Computed values

According to LDA, layered hexagonal (held flat) GaN with Lu on 16.7% of the cation sites (clamped to the wurtzite phase's (0001) plane at +1% biaxial strain, one quasi-random Ga40Lu8N48 cell) (remark: not checked against measurements) has an a lattice parameter of 3.270 Å and a c-axis length of 4.881 Å.

At the LDA level, rock salt-type AlN:Sc (66.7% of cations) (cell and ions relaxed to zero stress, single Sc32Al16N48 SQS cell) shows an a lattice parameter of 4.312 Å.

Experiment gives Li2RhAl (F-43m) a = 6.011 Å (diffraction). At the r2SCAN level, Li2RhAl (F-43m) shows a unit-cell parameter a of 5.961 Å.

At the r²SCAN+rVV10 level, Sr4Ti3O10 in the Ruddlesden-Popper structure ((001) film at +1% biaxial strain, space group Fmm2, the ideal Ruddlesden-Popper cell's axes a ≤ b) (remark: not checked against measurements) shows a unit cell parameter a of 3.932 Å, a b-axis length of 3.932 Å, a cell length c of 27.897 Å, a V_cell/Z of 215.69 Å³ and an average M–X–M angle between connected octahedra of 177.0 deg.

According to LDA, a rutile TiO2/GeO2 (110) superlattice (2 and 2 cation planes in turn, stress-free, space group Pmma, the ideal rutile cell's axes a ≤ b) (remark: not checked against measurements) has a unit cell parameter a of 4.477 Å, a b-axis length of 4.477 Å, a cell length c of 2.889 Å and a V_cell/Z of 28.95 Å³.

According to r2SCAN, wurtzite AlN alloyed with Ca and Si at 16.7% and 16.7% of the cation sites, respectively ((0001) thin film under -1% biaxial strain, one quasirandom Al32Ca8Si8N48 supercell) (remark: not checked against measurements) has an a lattice parameter of 3.154 Å and a c-axis length of 5.120 Å.

At the LDA level, Al0.75Sc0.25N:B (4.17 cat%), layered hexagonal structure with the layers fixed flat (cell and ions relaxed to zero stress, single Al34Sc12B2N48 SQS cell) (remark: not checked against measurements) shows an a lattice parameter of 3.333 Å and a c-axis length of 4.253 Å.

According to PBEsol, wurtzite AlN alloyed with Mg and Sn at 25% and 25% of the cation sites, respectively (cell and ions relaxed to zero stress, single Al24Mg12Sn12N48 SQS cell) (remark: not checked against measurements) has an a lattice parameter of 3.270 Å and a c-axis length of 5.223 Å.

In the lab, OsAl (Pm-3m) shows a = 2.999 Å (B2). At the r2SCAN level, OsAl (Pm-3m) shows a unit-cell parameter a of 2.9976 Å.

According to HSE06, wurtzite GaN alloyed with Mg and Ta at 25% and 12.5% of the cation sites, respectively (cell and ions relaxed to zero stress, single Ga30Mg12Ta6N48 SQS cell) (remark: not checked against measurements) has an a lattice parameter of 3.267 Å and a c-axis length of 5.225 Å.

According to r2SCAN, wurtzite-structure GaN with 25% of its cation sites occupied by Lu (cell and ions relaxed to zero stress, single Ga36Lu12N48 SQS cell) (remark: not checked against measurements) has an a lattice parameter of 3.319 Å and a c-axis length of 5.258 Å.

At the r²SCAN+rVV10 level, layered hexagonal GaN alloyed with Mg and Si (25% and 25% of the cation sublattice, respectively), flat layers imposed (cell and ions relaxed to zero stress, single Ga24Mg12Si12N48 SQS cell) (remark: not checked against measurements) shows an a lattice parameter of 3.311 Å and a c-axis length of 4.451 Å.

According to r²SCAN+rVV10, rutile-structured TiO2 with 1 magnesium substituted for titanium and 1 missing oxygen atom per 8 formula units (lowest-energy arrangement considered, 0% biaxial epitaxial strain, (001) film, space group Cm, No. 8, ideal rutile axes ordered a ≤ b) (remark: not checked against measurements) has a unit cell parameter a of 4.599 Å, a b-axis length of 4.599 Å, a cell length c of 2.982 Å, a V_cell/Z of 31.53 Å³ and a maximum deviation of the cell angles from 90° of 1.5 deg.

At the r2SCAN level, ZnO:Cd (16.7 cat%), layered hexagonal structure with the layers fixed flat (cell and ions relaxed to zero stress, single Zn40Cd8O48 SQS cell) (remark: not checked against measurements) shows an a lattice parameter of 3.483 Å and a c-axis length of 4.552 Å.

According to r2SCAN, AlN:B (16.7 cat%), layered hexagonal structure with the layers fixed flat (epitaxial constraint: wurtzite-phase (0001), biaxial strain -1%, single quasirandom configuration, Al40B8N48) (remark: not checked against measurements) has an a lattice parameter of 2.991 Å and a c-axis length of 4.961 Å.

At the LDA level, HfO2 (polar orthorhombic, No. 29) doped with Al and Nb on 6.25% and 6.25% of the cation sites respectively (cell and ions relaxed to zero stress, single Hf28Al2Nb2O64 SQS cell) (remark: not checked against measurements) shows an a lattice parameter of 5.179 Å, a b-axis lattice constant of 4.941 Å and a c-axis length of 4.975 Å.

According to LDA, wurtzite GaN alloyed with Zn and Hf at 16.7% and 16.7% of the cation sites, respectively ((0001) thin film under -2% biaxial strain, one quasirandom Ga32Zn8Hf8N48 supercell) (remark: not checked against measurements) has an a lattice parameter of 3.165 Å and a c-axis length of 5.260 Å.

According to HSE06, wurtzite AlN alloyed with B and La at 4.17% and 4.17% of the cation sites, respectively (cell and ions relaxed to zero stress, single Al44B2La2N48 SQS cell) (remark: not checked against measurements) has an a lattice parameter of 3.118 Å and a c-axis length of 4.994 Å.

According to r²SCAN+rVV10, wurtzite AlN with Mg on 8.33% of the cation sites and Ti on 8.33% of the cation sites ((0001) film at -3% biaxial strain, one quasi-random Al40Mg4Ti4N48 cell) (remark: not checked against measurements) has an a lattice parameter of 3.053 Å and a c-axis length of 5.081 Å.

At the r²SCAN+rVV10 level, rutile-structured TiO2 with 1 zinc substituted for titanium and 2 interstitially incorporated hydrogen per 8 formula units (lowest-energy arrangement identified, zero stress, space group Cm (No. 8), axes of the ideal rutile cell with a ≤ b) (remark: not checked against measurements) shows a unit cell parameter a of 4.548 Å, a b-axis length of 4.725 Å, a cell length c of 2.966 Å, a V_cell/Z of 31.86 Å³ and a maximum deviation of the cell angles from 90° of 1.3 deg.

According to LDA, rutile-structured TiO2 with 1 lutetium substituted for titanium and 1 interstitially incorporated hydrogen per 8 formula units (space group P1, lowest-energy configuration sampled, fully relaxed at zero pressure, a ≤ b in the parent rutile frame) (remark: not checked against measurements) has a unit cell parameter a of 4.535 Å, a b-axis length of 4.693 Å, a cell length c of 2.981 Å, a V_cell/Z of 31.70 Å³ and a maximum deviation of the cell angles from 90° of 2.0 deg.

At the r2SCAN level, rock salt Al0.67Sc0.33N with Ca on 8.33% of the cation sites and O on 8.33% of the anion sites (stress-free, one quasi-random Al28Sc16Ca4N44O4 cell) (remark: not checked against measurements) shows an a lattice parameter of 4.298 Å.

According to HSE06, wz-Al0.75Sc0.25N alloyed with As at an anion fraction of 8.33% (cell and ions relaxed to zero stress, single Al36Sc12N44As4 SQS cell) (remark: not checked against measurements) has an a lattice parameter of 3.301 Å and a c-axis length of 5.051 Å.

At the LDA level, wurtzite AlN alloyed with In and Gd at 4.17% and 4.17% of the cation sites, respectively (cell and ions relaxed to zero stress, single Al44In2Gd2N48 SQS cell) (remark: not checked against measurements) shows an a lattice parameter of 3.136 Å and a c-axis length of 5.005 Å.